Simulation summary

| Compound | Space group | Method | Result | expt. |
|---|---|---|---|---|
| CaNi$_{3}$Si$_{2}$ | C2/m, monoclinic | HSE06 | calculated energy band gap 0.0 eV | - |
| BaOSZn | Pca2$_{1}$, orthorhombic | r2SCAN | calculated energy band gap 2.3 eV | BaOSZn (Cmcm): band gap = 3.9 eV (powder, diffuse reflectance) |
| C$_{13}$H$_{10}$ClNO | P2$_{1}$, monoclinic | r²SCAN+rVV10 | NN H–N separation 1.02 Å; NN C–H separation 1.08 Å; NN C–O separation 1.23 Å; nearest-neighbour spacing d(C–C) 1.39 Å; NN C–Cl separation 1.74 Å | - |
| Ba2GeSe2S2 | P21/m | r²SCAN+rVV10 | DOS effective mass m$_{d}$* of the conduction band 0.81 m₀; conduction-band effective DOS at 300 K 1.8e+19 cm⁻³; energy difference between the first and second conduction bands 0.26 eV; hole eff. mass 0.54 m₀; DOS effective mass m*$_{DOS}$ (holes) 2.1 m₀; 300 K effective density of valence-band states N$_{V}$ 7.6e+19 cm⁻³ | - |